DFT results

- scheelite-type CaMoO<sub>4</sub> in No. 88, sheared by +6.75% between the [110] and [001] axes: GW (G0W0@PBE) calculated band gap 5.58 eV [experimental value: unstrained CaMoO4 (tetragonal scheelite, I41/a): band gap 3.79 eV (powder, UV-vis diffuse reflectance)]
- monoclinic FeCu<sub>2</sub> in No. 11, sheared by +4.5% between the [100] and [010] axes: MACE-MPA-0 (machine-learned potential) (remark: not the ground state) energy relative to the unstrained structure 6.786 meV atom⁻¹, τ 4.019 GPa
- tetragonal ScPtNS in No. 123: LDA ΔH<sub>f</sub> -0.84 eV/atom
- cubic SrHfSn<sub>2</sub>O<sub>6</sub> in No. 216: r²SCAN ΔH<sub>f</sub> -2.51 eV/atom
- Sc5AlGaN7 in R3m, -1% biaxial strain in the (0001) plane: r²SCAN average volume per atom 10.5 Å3/atom
- rhombohedral Ga<sub>3</sub>Al<sub>4</sub>P<sub>6</sub>As in No. 160, +3.6% biaxial strain in (0001), no Poisson relaxation: HSE06 mean nearest-neighbour (NN) spacing 2.400 angstrom, distance from arsenic to the closest atom in its first coordination shell 2.469 angstrom, distance from As to its farthest first-shell neighbor 2.478 angstrom
- tetragonal Ag<sub>4</sub>Al<sub>3</sub> in No. 107, under biaxial strain of -1.2% in the (001) plane: mBEEF (remark: doubtful) mean density of states in a window of roughly ±0.2 eV centred on E<sub>F</sub> 0.364 states/eV per atom
- tetragonal AgLiWO<sub>4</sub> in No. 82: PET-OMat-S (machine-learned potential) stiffness matrix element C44 15.24 GPa, ν<sub>H</sub> 0.359, polycrystalline longitudinal elastic wave velocity v<sub>l</sub> 3.084 km s⁻¹, v<sub>t</sub> (polycrystal) 1.445 km s⁻¹, Debye temperature Θ<sub>D</sub> from the average sound velocity 189.3 K
- rhombohedral Sc<sub>4</sub>Ag<sub>2</sub>CuAl in No. 166: LDA ΔH<sub>f</sub> -0.34 eV/atom
- cubic ordered Cd<sub>0.5</sub>Hg<sub>0.5</sub>Se in No. 227: vdW-DF-C09 mean density of states in a window of roughly ±0.4 eV centred on E<sub>F</sub> 0.382 states/eV per atom
- PtAsS in P213, on the lattice of PtSbS: HSE06 mean density of states in a window of roughly ±0.4 eV centred on E<sub>F</sub> 0.409 states/eV per atom
- monoclinic ordered Mg<sub>0.25</sub>Hg<sub>0.75</sub>S in No. 12, at the lattice parameters of MgHg<sub>3</sub>Se<sub>4</sub>: HSE06 mean nearest-neighbour (NN) spacing 2.457 angstrom, mean first-shell distance ⟨R⟩ for the S site 2.928 angstrom